DFT results

Crystal	Symmetry	System	expt.	Method	Volume [Å³/atom]
Zn2MgSrF8	Cmmm	+1.6% equibiaxial strain in (001)	-	GGA-PBEsol	13.3
LuScSe2O6F2	Pm	-	-	GGA-PBEsol	15.0
Ga5P4Bi	R3m	-	-	r²SCAN	22.3
Zn3Hg2S3Te2	R3m	-	-	HSE	25.8
Cu2SrO2	I41/amd	-	-	PET-OMAD-S (machine-learned potential)	14.2
chalcopyrite GaAgSe2	I-42d	at 3 gigapascals	GaAgSe2 (I-42d) at ambient pressure: volume = 24.42 Å³/atom (diffraction)	WC	23.4
ZnGaScO4	R3m	-	-	GGA-PBEsol	11.2
Pt2TiS3Se3	Cm	-	-	r2SCAN+D3(BJ)-ATM	20.8
Al3Cu3NbMo	P4mm	-	-	BEEF-vdW	14.7
ordered Ta0.375Nb0.625	P4/mmm	-	-	HSE	17.9
Au4Hf	I4/m	+1% strain applied along the [001] axis	-	GGA-PBEsol	17.4
Sn7Ge3PbSi	P3m1	-	-	PET-OMat-S (machine-learned potential)	32.5